Calculated properties

As2GeOSi (Cc, #9) by HSE06@PBE (remark: doubtful: the step to a band edge, which was taken from another method's bands, may not hold here) → theoretical VBM–CBM gap 1.31 eV
C6Si5Sn (P3m1, #156), uniaxial [0001] strain of -1% by GFN1-xTB (tight binding) → theoretical VBM–CBM gap 1.90 eV
GaInO3 (R3c, #161) by HSE06@PBE → theoretical VBM–CBM gap 3.35 eV; vs measured: GaInO3 (β-Ga2O3 type, C2/m): band gap = 3.3 eV (approximate)
O6Pb2SnTi (Fm-3m, #225), cell parameters taken from Ba2TiSnO6 by LAK → theoretical VBM–CBM gap 3.12 eV
Ge3LaRh (I4mm, #107) by AM05 → theoretical VBM–CBM gap 0.00 eV; vs measured: band gap = 0 eV (a metal, no gap)
Al4P3As (Amm2) by WC → theoretical VBM–CBM gap 1.21 eV
CaO3Sn (Pm-3m, #221), cell parameters taken from PbSnO3 by DFT (r2SCAN) → theoretical VBM–CBM gap 2.05 eV; vs measured: unstrained CaO3Sn (orthorhombic perovskite): band gap = 4.4 eV
chalcopyrite As2CdGe, (001) in-plane biaxial strain of -0.75% by DFT (r2SCAN) (remark: doubtful: the gap is so narrow that the bands may be crossed or inverted) → theoretical VBM–CBM gap 0.14 eV; vs measured: unstrained As2CdGe (chalcopyrite, I-42d): band gap = 0.53 eV (298 K)
AsIn (C2/m, #12) by TPSS → theoretical VBM–CBM gap 0.00 eV; vs measured: AsIn (F-43m): band gap = 0.36 eV
SeZn, (111) in-plane biaxial strain of -1% by WC → theoretical VBM–CBM gap 1.20 eV; vs measured: unstrained SeZn (F-43m): band gap = 2.6 eV (0 K)
C2Li3Pb (Imm2, #44) by DFT (r2SCAN) → theoretical VBM–CBM gap 0.00 eV
As2GeMg (Pna21, #33) by HSE06@PBE → theoretical VBM–CBM gap 1.51 eV
Co6NbTi (P-6m2, #187), shear strain of +1.5% between the [0001] and [1-100] directions by revTPSS → theoretical VBM–CBM gap 0.00 eV
ordered MoSe0.5Te1.5 (P3m1, #156) by GLLB-SC → theoretical VBM–CBM gap 0.97 eV
ordered Ta0.5Nb0.5STe (P-6m2, #187) by rev-vdW-DF2 → theoretical VBM–CBM gap 0.00 eV
Cd2PSbTe6 (Cm, #8) by PBE+D3(BJ) → theoretical VBM–CBM gap 0.00 eV
AlGaIn4N6 (P3m1, #156) by PBE0 → theoretical VBM–CBM gap 1.79 eV
ordered Sn0.5Ge0.5 (Fmmm, #69) by DFT (r2SCAN) → theoretical VBM–CBM gap 0.00 eV
FeMnNi2 (Imm2, #44), (100) in-plane biaxial strain of -1% by DFT-PBEsol → theoretical VBM–CBM gap 0.00 eV
Ge2PdTi (Pmm2, #25) by DFT-PBEsol → theoretical VBM–CBM gap 0.00 eV
ordered Ge0.625Si0.375 (R3m, #160), uniaxial [0001] strain of +0.75% by DFT (LDA) → theoretical VBM–CBM gap 0.49 eV
ordered In0.25Ga0.75P0.75As0.25 (Cm, #8) by HSE06@PBE → theoretical VBM–CBM gap 1.46 eV
Cd3Ga2O8Sn (Cm, #8), (001) in-plane biaxial strain of +1.2% by DFT (LDA) → theoretical VBM–CBM gap 0.52 eV
Pb2Se4Si (P21/c, #14), (001) in-plane biaxial strain of +1.5% by HSE06@PBE → theoretical VBM–CBM gap 2.17 eV